Calculated properties

Within HISS, AgAuCdGeTe₄ (I4̄) is found to have a hole mass (harmonic mean over directions) of 0.179 m_e.
Within optB88-vdW, LaPtO4 (P-1) is found to have a calculated band gap of 0.00 eV.
Within LDA, WPd₃ (P6₃/mmc) is found to have a volume of 14.3 Å³/atom.
Within M08-SO, Ba3In2O6 (I4/mmm) is found to have a calculated band gap of 4.41 eV. In experiments on it, the band gap is 2.8 eV (tetragonal, powder).